Computed values

Formula & Symmetry & Functional & Remark & Highest-frequency Γ mode without LO–TO splitting [cm⁻¹] & expt. \\
\hline
KIn(CO$_{3}$)$_{2}$ & R$\bar{3}$ & HSE06 & without LO-TO splitting & 1455 & - \\
LaPS & Pnma & r2SCAN+rVV10 & without LO-TO splitting & 441 & - \\
SrZnGeO4 & I-4 & r2SCAN & without LO-TO splitting & 768 & - \\
Tl$_{2}$SeS$_{2}$ & Imm2 & r2SCAN & without LO-TO splitting & 349 & - \\
KBrO$_{3}$ & R3m & r2SCAN & without LO-TO splitting & 800 & - \\
LiZnSb & F$\bar{4}$3m & HSE06 & without LO-TO splitting & 235 & - \\
ScZr$_{2}$O$_{5}$Br & P2$_{1}$/m & HSE06+D3 & without LO-TO splitting & 759 & - \\
BaTeO3 & P21/m & r2SCAN & without LO-TO splitting & 748 & highest zone-centre phonon = 750 cm⁻¹ (infrared absorption) \\
Na$_{2}$LiF$_{3}$ & C2/m & PBEsol & without LO-TO splitting & 399 & - \\
Ba$_{2}$CuScO$_{4}$ & P4/mmm & r2SCAN & without LO-TO splitting & 683 & - \\
TlCuS & P4/nmm & r2SCAN & without LO-TO splitting & 268 & - \\
wurtz-stannite Ag$_{2}$CdGeS$_{4}$ & - & r2SCAN & without LO-TO splitting & 385 & - \\
CsN$_{3}$ & C2/m & r2SCAN & without LO-TO splitting & 2090 & CsN3 (I4/mcm): highest zone-centre phonon = 2022 cm⁻¹ (azide antisymmetric stretch (nu3), infrared active) \\
monoclinic Li$_{2}$CO$_{3}$ & - & r2SCAN & without LO-TO splitting & 1489 & highest zone-centre phonon = 1468 cm⁻¹ (powder, ATR infrared spectroscopy) \\
KIO$_{3}$ & R3 & r2SCAN & without LO-TO splitting & 797 & - \\
RbBiTe$_{2}$ & R$\bar{3}$m & r2SCAN+rVV10 & without LO-TO splitting & 132 & - \\